First-principles data

r²SCAN+D3(BJ) predicts that triclinic C₈H₉BrN₂O₃ (P1̄) has a mean atomic volume of 10.5 Å³ per atom. As measured, it has a volume of 10.96 Å³/atom (298 K, diffraction). r²SCAN predicts that hexagonal W₂Mn₃Au (P6₃/mmc) (remark: doubtful) has a ΔH_f of 0.43 eV per atom.